Simulation summary

1. RbYO2 [P63/mmc]: HSE06 theoretical least direct gap 5.42 eV, density 5.03 g/cm³
2. HgHfO3 [R-3c], compare: mixture: PBEsol volume in PBEsol 12.93 Å³ per atom, formation energy in PBEsol -2.199 eV per atom
3. Ho5Tl3 [I4/mcm]: PBE formation energy -0.3 eV/atom
4. pyrochlore TlNbO3: HSE06 theoretical least direct gap 2.02 eV
5. CeIrPt2 [P4/mmm]: r2SCAN bulk modulus 204 GPa
6. Cu2HgCl4 [I-42m]: HSE06 theoretical band gap 1.5 eV
7. KMnVO4 [I-4]: r2SCAN+U formation energy -2.3 eV/atom
8. Co3Rh [Pm-3m]: r2SCAN net magnetic moment 1.7 μB/atom
9. CaZnMn2O4 [Cmmm]: PBE+U lead of the best altermagnetic order over the best other 3.0 meV per magnetic atom, mean altermagnetic splitting 0.047 eV, largest altermagnetic splitting 0.24 eV
10. CaSO4 [Cmcm]: r2SCAN formation energy -2.4 eV/atom; vs observed: formation enthalpy = -1434.5 kJ/mol, or -2.4779 eV/atom (298 K, anhydrous)
11. high tridymite (SiO2): r2SCAN formation energy -3.0 eV/atom; vs observed: SiO2 (alpha, P3121): formation enthalpy = -910.94 kJ/mol (298 K)
12. MnCuP [P4222]: r2SCAN volume 15 Å³/atom
13. YThW2N6 [Imm2]: r2SCAN volume 12 Å³/atom
14. RbAuBr4 [P21/c]: r2SCAN+rVV10 volume 33 Å³/atom; vs observed: volume = 33.87 Å³/atom (diffraction)
15. ZrV4N5 [R-3m]: PBE net magnetic moment 0.0 μB/atom
16. Cs4Fe4O9 [P-3]: r2SCAN+rVV10 volume 20 Å³/atom